We ran WC on NaBrF (space group I4/mmm, no. 139) and found that its E_form is -2.00 eV/atom.
We ran r²SCAN on dolomite MgCaC2O6 (remark: without LO-TO splitting) and found that its highest-frequency Γ mode without LO–TO splitting is 1453 1/cm. As measured, it has a highest zone-centre phonon of 1441 cm⁻¹ (295 K, Raman).
We ran HSE on Ti8SnGeN4O2 (space group Imm2) and found that its density of states N(E) averaged over approximately EF ± 0.4 eV is 0.399 states/eV per atom.
When Ni4PtRh5 (space group P3m1, no. 156) is calculated with GGA-PBEsol, the cell volume per atom is 12.7 Å³/atom.